First-principles data

[HSE06 hybrid DFT] Pb7S3Se3Te in P1, Bi_Pb (site 2 of 7), 1 in 14: substitutional energy = 1.20 eV
[B3PW91] CaPb2Te3 in P-3m1, He_i^×, 24-atom cell: calculated largest spacing between adjacent energy levels near the Fermi level = 1.964 eV, calculated HOMO-LUMO energy gap ΔEHL = 1.964 eV
[r2SCAN meta-GGA] α-cristobalite SiO2 in P41212, V_Si^×, 24-atom cell: mean outward NN displacement Δr around the defect = -0.216 Å, maximum change in position of a host atom = 0.562 Å
[DFT-LDA] TaAu4 in I4/mmm, (110) surface plane, 8.2 Å film: N(E) within ~0.2 eV of EF = 0.639 states/eV per atom
[TASK] Ba5Nb4O15 in P-3m1: calculated largest spacing between adjacent energy levels near the Fermi level = 3.686 eV, calculated HOMO-LUMO energy gap ΔEHL = 3.686 eV; vs experiment: band gap 3.59 eV (powder, UV-vis diffuse reflectance)
[HSE06 hybrid DFT] Cr3C2 in R-3c: N(E) within ~0.2 eV of EF = 0.804 states/eV per atom
[rev-vdW-DF2] AgH4WNS4 in I-4, Se_N, 1 in 4: substitutional energy = 3.50 eV
[PET-MAD-S 1.6 (machine-learned potential)] BeGeN2 in Pna21, (100) surface plane, 7.7 Å film: specific surface energy = 2.14 J m-2
[HSE06 hybrid DFT] Gd3YO6 in R-3, Al substituting for Y (site 2 of 2), 1 in 4: calculated largest spacing between adjacent energy levels near the Fermi level = 5.442 eV, calculated HOMO-LUMO energy gap ΔEHL = 5.442 eV, net spin magnetization integrated over the cell = 84 Bohr magnetons, highest spin magnetic moment among all atomic sites = 6.926 Bohr magnetons
[vdW-DF2] ScZrIn in P63/mmc (remark: doubtful: the cells may differ in a second way, such as a distortion that only some of them made, so their differences needn't come from the stated change): N(E) within ~0.2 eV of EF = 1.451 states/eV per atom
[DFT-LDA] Ga5P2As2Sb in C2, Si_Ga (next to 2 As and 2 P), 1 in 15: calculated largest spacing between adjacent energy levels near the Fermi level = 0.593 eV, calculated HOMO-LUMO energy gap ΔEHL = 0.000 eV
[r2SCAN+D3(BJ)] Ca3Mg2Ag in P4/mmm, (110) surface plane, 10.5 Å film: specific surface energy = 0.75 J m-2
[HISS] Co4ZnGa3 in R-3m, (11-20) surface plane, 4.0 Å film: calculated bandgap = 0.00 eV
[HSE12s] HfTiS2Se2, 2D slab: conduction band minimum below the vacuum level = 5.20 eV
[LAK] ordered Mg0.5Zn0.5Se in Cm, V_Mg^× (site 2 of 2), under +0.8% of biaxial strain in the (10-10) plane ({211} on the underlying cubic axes), 32-atom cell, from the pure elements (remark: doubtful: it includes the strain energy of another functional's geometry): ΔEf = 5.39 eV
[DFT-LDA] MgNi3 in P63/mmc, (0001) surface plane, 8.2 Å film: E_vac − EF = 4.68 eV